Computed values

At the GW (G0W0 from r2SCAN) level, monoclinic BaW₂O₆ (C2/m) shows a calculated band gap of 1.67 eV.

According to r2SCAN+U+rVV10, trigonal KCrVBr₆ (P-31c) has a calculated band gap of 0.94 eV.

At the r2SCAN level, hexagonal Sr₂NiAgAs₂ (P-6m2) shows a calculated band gap of 0.00 eV.

At the r2SCAN+rVV10 level, monoclinic HfBr₂Cl₆ (C2/c) shows a calculated band gap of 2.48 eV.

According to HSE06, monoclinic Na₃PdIn₂O₆ (C2/m) has a calculated band gap of 2.04 eV.

At the HSE06 level, AgHg2TcF6 (P2/m) shows a calculated band gap of 0.00 eV.

At the r2SCAN level, hexagonal Mg₃Pd₂AgIn₃ (P-62m) shows a calculated band gap of 0.00 eV.

According to r2SCAN, monoclinic Ca₂Au₃Al (Cm) has a calculated band gap of 0.00 eV.

At the HSE06 level, orthorhombic CuMg₁₄CoO₁₆ (Pmmm) shows a calculated band gap of 3.00 eV.

At the HSE06 level, hexagonal PaHI₂ (P6₃/mmc) shows a calculated band gap of 0.38 eV.

At the HSE06 level, triclinic C₃₈H₂₀N₄O₂ (P-1) shows a calculated band gap of 1.29 eV.

At the HSE06 level, monoclinic Sc₄W₂Sn₃C₃ (C2/c) shows a calculated band gap of 0.00 eV.

At the HSE06 level, KPtS2O9 (P-1) shows a calculated band gap of 0.00 eV.

At the r2SCAN level, cubic NbFeCoGa (F-43m) shows a calculated band gap of 0.00 eV.

According to HSE06, tetragonal MgS (P4₂/mnm) has a calculated band gap of 4.49 eV.

According to r2SCAN, monoclinic Sr₈In₂Ge (C2/m) has a calculated band gap of 0.00 eV.

At the HSE06 level, monoclinic Rb₂PuBr₄F₂ (C2/m) shows a calculated band gap of 2.14 eV.

According to GW (G0W0 from r2SCAN), rhombohedral NaYS₂ (R-3m) has a calculated band gap of 4.02 eV. Experiment gives NaYS2 (R-3m) a band gap of 4.01 eV (doped, band edge in photoluminescence excitation).

At the HSE06 level, Cu2ZnAlS4 (I-42m) shows a calculated band gap of 0.00 eV.

At the r2SCAN level, orthorhombic LaGdS₃ (Pnma) shows a calculated band gap of 1.22 eV.

According to HSE06, cubic NaIn₂GaF₆ (Fm-3m) has a calculated band gap of 4.08 eV.

At the r2SCAN level, monoclinic LiPuO₂ (P2₁/c) shows a calculated band gap of 0.48 eV.

According to HSE06, tetragonal Rb₄Cd₃F₁₀ (I4/mmm) has a calculated band gap of 5.44 eV.

At the r2SCAN level, orthorhombic La₄Ni₃Ge₁₂ (Pmm2) shows a calculated band gap of 0.00 eV.

According to HSE06, monoclinic TlCoCrCl₆ (C2) has a calculated band gap of 3.05 eV.

At the HSE06 level, tetragonal Y₂FePdC (P4/mmm) shows a calculated band gap of 0.00 eV.

According to r2SCAN, monoclinic Cu₂ZrTeS₂ (C2/m) has a calculated band gap of 0.29 eV.

According to HSE06, monoclinic BaPt₂Bi₂ (P2₁/m) has a calculated band gap of 0.00 eV.

At the r2SCAN level, tetragonal HfPd₁₄In (P4/mmm) shows a calculated band gap of 0.00 eV.

At the HSE06 level, orthorhombic RbUOsO₆ (Imma) shows a calculated band gap of 1.66 eV.

According to HSE06, orthorhombic Gd₂PuO₆ (Immm) has a calculated band gap of 1.46 eV.

According to HSE06, monoclinic Ba₃SrPa₂N₆ (C2/m) has a calculated band gap of 0.90 eV.